Simulation summary

Calculations on KLiTe2 in P63/mmc with PBE yield a volume of 36 Å³/atom.

Calculations on Na2ZnSi2O6 in Fdd2 (+0.75% uniaxial strain along [010]) with PET-OMat-S+D3(BJ) (machine-learned potential) yield a volume of 13 Å³/atom. As measured, unstrained Na2ZnSi2O6 (Fdd2) has a volume of 12.87 Å³/atom (diffraction).

With SevenNet-0 (machine-learned potential), we obtain for NbZrO4 (niobium zirconium oxide) in P-4m2 (-2.4% biaxial strain in the (001) plane) a volume of 11 Å³/atom.

With PBEsol, we obtain for Zn2SSe in P3m1 (at 1 GPa) a volume of 21 Å³/atom.

Calculations on Mg2Mn3AlS8 in R-3m with SevenNet-0 (machine-learned potential) yield a volume of 19 Å³/atom.

Calculations on Ti2CrSi6 (titanium chromium silicide) in C222 with PBE yield a volume of 13 Å³/atom.

Calculations on Al5PAs4 in R3m with PBEsol yield a volume of 22 Å³/atom.

With r2SCAN, we obtain for MgO (magnesium oxide) in F-43m a volume of 12 Å³/atom. Measurements on MgO (Fm-3m) find a volume of 9.34 Å³/atom (diffraction).

With PBE, we obtain for the Ag-Au-Cu-Sn compound Ag3AuCu2Sn2 in Amm2 (at 5 GPa) a volume of 17 Å³/atom.

With PET-MAD-S 1.6 (machine-learned potential), we obtain for Ga5AlP6 (gallium aluminum phosphide) in P3m1 a volume of 20 Å³/atom.

Calculations on the Au-Cu-In compound Au2Cu2In in P3m1 with PET-OMat-S (machine-learned potential) yield a volume of 17 Å³/atom.

With PET-OMAD-S (machine-learned potential), we obtain for NaW7 in P-4m2 a volume of 16 Å³/atom.

Calculations on In4AlGaN6 (indium aluminum gallium nitride) in Cm with r2SCAN yield a volume of 14 Å³/atom.

With GFN1-xTB (tight binding), we obtain for In5P2As3 in Imm2 a volume of 27 Å³/atom.

Calculations on Pb2MoO5 in C2/m with r2SCAN yield a volume of 17 Å³/atom. Experiment gives Pb2MoO5 (C2/m) a volume of 17.19 Å³/atom (293 K, diffraction).

Calculations on γ′-NbCo3 (at 7.5 GPa) with PBEsol yield a volume of 11 Å³/atom.

With PET-OMAD-S+D3(BJ) (machine-learned potential), we obtain for Ga2AlAs3 in P3m1 a volume of 22 Å³/atom.

With GFN1-xTB (tight binding), we obtain for Al5P2As3 in R3m a volume of 21 Å³/atom.

Calculations on HfZr6CN6 in Cm (-0.75% biaxial strain in the (100) plane) with LDA yield a volume of 12 Å³/atom.

With LAK, we obtain for wurtzite CdSe in P63mc a volume of 30 Å³/atom. Experimentally, it has a volume of 28.05 Å³/atom (diffraction).

Calculations on SnSiGe2O8 in P-1 (-0.5% biaxial strain in the (001) plane) with PBEsol yield a volume of 10 Å³/atom.

Calculations on CdZn3STe3 in Pm (+1% biaxial strain in the (001) plane) with PET-OMat-S (machine-learned potential) yield a volume of 29 Å³/atom.

Calculations on gamma-TiAl in P4/mmm with PBEsol yield a volume of 16 Å³/atom.

Calculations on CrMoN2 (chromium molybdenum nitride) in P-3m1 (at 4 GPa) with PBE (remark: doubtful) yield a volume of 9 Å³/atom.